First-principles data

- Zr3CuAu2Ga3Sn3 (space group P-1, #2), (010) in-plane biaxial strain of -3%, no out-of-plane cell relaxation: DFT-PBEsol lowest optical phonon at the zone centre (negative if imaginary) 44.88 cm⁻¹
- CsGaTe2 (cesium gallium telluride) (space group C2, #5): PET-OMAD-S (machine-learned potential) volume 44.9 Å³ per atom [experiment: CsGaTe2 (C2/c): volume 38.40 Å³/atom (diffraction)]
- AlNbO4 (aluminum niobium oxide) (space group Pnc2, #30): G0W0+BSE binding energy of the lowest direct exciton 1.069 eV, energy of the lowest bright exciton 4.594 eV, refractive index at 589 nm with excitons 2.140
- Cd4HgSe5 (cadmium mercury selenide) (space group I-4, #82): PET-OMAD-S (machine-learned potential) energy of formation -0.49 eV per atom
- gray Se: rev-vdW-DF2 (remark: doubtful: two programs disagree under rev-vdW-DF2) calculated smallest direct gap 0.718 eV [experiment: smallest direct gap 1.95 eV (at an unstated temperature)]
- Ga4P2AsSb (space group I-42m): DFT (LDA) volume 22.4 Å³ per atom
- EuAg2Si2 (europium silver silicide) (space group I4/mmm, #139): optPBE-vdW lowest optical phonon at the zone centre (negative if imaginary) 88.32 cm⁻¹
- CoPtCu10 intermetallic (space group C2/m, #12), pressurized to 1.5 GPa: MACE-MPA-0 (machine-learned potential) lowest optical phonon at the zone centre (negative if imaginary) 84.25 cm⁻¹